Crystal; Symmetry; Case; Method; Remark; Result; observed
Fe2Rh3In; P-3m1; +1% biaxial strain in the (11-20) plane; PBEsol; -; volume 14 Å³/atom; -
B20 cobalt monosilicide; P2₁3; -; PET-MAD-S 1.6 (machine-learned potential); without LO-TO splitting; top optical phonon 440 cm-1; highest zone-centre phonon = 420 cm⁻¹ (single crystal, infrared reflectivity)
PrBiSe₂Cl₂; P4mm; in the unit cell of PrBiTe₂Cl₂; PBE+D3(BJ); -; largest spin moment on one atom 1.928 μB; -
15R-carborundum; R3m; -0.5% uniaxial strain parallel to [0001]; GFN1-xTB (tight binding); -; calculated band gap 2.3 eV; unstrained SiC (15R, R3m): band gap = 3.02 eV (0 K)
Ag₂PbZrS₄; C2/m; -; PBEsol; -; energy of formation -0.7 eV/atom; -
BaSrVSnO₆; P3m1; -; PBE; without LO-TO splitting; top optical phonon 620 cm-1; -
AlBN₂; C2/m; pressurized to 3 GPa; HSE06@PBE; -; calculated smallest direct gap 4.181 eV; -
Ba2FeAl6O12; R-3; -; r2SCAN; -; net moment 0.2 μB/atom; -
Mn₃CdZn₂; Cmmm; -; PBE; -; calculated band gap 0.0 eV; -
M'-lutetium orthotantalate; P2/c; -1% uniaxial strain parallel to [010]; PET-MAD-S 1.6 (machine-learned potential); -; volume 12 Å³/atom; unstrained LuTaO4 (P2/c): volume = 11.92 Å³/atom (diffraction)
VRu; Pm-3m; on the lattice of VFe; PBE; -; "density of states within about 0.2 eV of the Fermi level 1.332 states/eV per atom; mean Fermi velocity 3.606 10⁵ m/s"; -
Pt₂PdNiSi₄; Pm; +2% uniaxial strain parallel to [001]; PET-OMat-S (machine-learned potential); -; volume 15 Å³/atom; -
cuprite red copper oxide; -; ε_biax = +1.6% in the (001) plane; rigid-ion Morse (force field); -; volume 13 Å³/atom; unstrained Cu2O (Pn-3m): volume = 12.97 Å³/atom (diffraction)
FeMnSSe; R3m; -; HSEsol; -; largest spin moment on one atom 4.106 μB; -
ordered Hf₀.₅Zr₀.₅NbO₄; Pm; -; WC; -; density of states within about 0.4 eV of the Fermi level 0.403 states/eV per atom; -
HfZrO4; Pc; +1% biaxial strain in the (010) plane, other dimensions held; SevenNet-l3i5 (machine-learned potential); -; "energy relative to the unstrained cell 2.846 meV/atom; mean in-plane stress, positive in tension 3.795 GPa"; -